Simulation summary

With OFR2, we obtain for monoclinic ScBiSn$_{2}$Se$_{2}$S$_{3}$ (Cm) (+3.6% biaxial strain parallel to (001), zero out-of-plane strain) a harmonic mean of the directional hole effective masses of 0.461 m0.
Calculations on monoclinic Ge$_{5}$Se$_{7}$ (C2/m) with SevenNet-0 (machine-learned potential) yield an atomic volume of 25.7 A^3/atom.
Calculations on triclinic BiPbAsSe$_{5}$ (P$\bar{1}$) with HISS (remark: doubtful) yield a m$_{e}$* of 0.95 m0.
With DFT-r2SCAN, we obtain for tetragonal BiIn$_{2}$CuSe$_{2}$ (I$\bar{4}$m2) an incompressibility of 49 GPa.
Calculations on trigonal Ga$_{2}$Fe$_{2}$Se$_{5}$ (P$\bar{3}$m1) with BEEF-vdW (remark: not the ground state) yield a calculated energy band gap of 0.00 eV.
Calculations on cubic AlCr (Fd$\bar{3}$m) ((110)-plane biaxial strain: -1.5%) with rMS-RPBEl yield a net spin moment of 0.00 μB per atom.
With HSE06+D3, we obtain for triclinic C$_{14}$H$_{14}$N$_{4}$O$_{6}$ (P$\bar{1}$) (pressure: 1 GPa) a unit-cell parameter a of 3.612 angstrom, a unit-cell edge length b of 7.376 angstrom, a c-axis lattice parameter of 12.26 angstrom, a density ρ of 1.718 g/cm3, a mean nearest-neighbour distance of 1.133 angstrom and a minimum first-shell coordination distance d$_{min}$ of N of 1.017 angstrom. When C14H14N4O6 (P-1) is measured, a = 3.671, b = 7.603, c = 12.478 Å (single crystal, 100 K, single-crystal X-ray diffraction, on the paper's own axes).
Calculations on GdAgSe2 (I41md) (at 6 GPa) with HSE12 yield a calculated energy band gap of 1.13 eV.
Calculations on tetragonal AlCu$_{2}$Hf$_{2}$SiAs$_{2}$ (P$\bar{4}$m2) with DFT-HSE06 yield a calculated energy band gap of 0.00 eV.
Calculations on Hf2CrMn3 (R-3m) (-1.2% biaxial strain in the (10-10) plane) with DFT-PBEsol yield an atomic volume of 13.7 A^3/atom.
With DFT (LDA), we obtain for monoclinic Co$_{2}$Ca$_{2}$N$_{3}$ (C2/m) a net spin moment of 0.00 μB per atom.
Calculations on rhombohedral PrKS$_{2}$ (R$\bar{3}$m) with TM yield a calculated energy band gap of 0.00 eV.
Calculations on orthorhombic WUB$_{4}$ (Cmmm) with AM05+SOC yield a density of electronic states g(E) within roughly 0.4 eV on either side of the Fermi level of 0.801 states/eV per atom and a largest absolute orbital contribution to an atom's magnetic moment of 0.100 Bohr magnetons.
With DFT-PBEsol, we obtain for cubic AgSbAs (P2$_{1}$3) (pressure: 1 GPa) an atomic volume of 22.1 A^3/atom.
Calculations on monoclinic C$_{5}$H$_{10}$N$_{2}$O$_{6}$ (P2$_{1}$) (pressure: 6 GPa) with r²SCAN+D3(BJ) (remark: without LO-TO splitting) yield a highest optical phonon frequency at Γ of 3666 cm^-1.
With SevenNet-0 (machine-learned potential), we obtain for monoclinic Rh$_{4}$Co$_{4}$W (Cm) ((100)-plane biaxial strain: +2%) an atomic volume of 13.1 A^3/atom.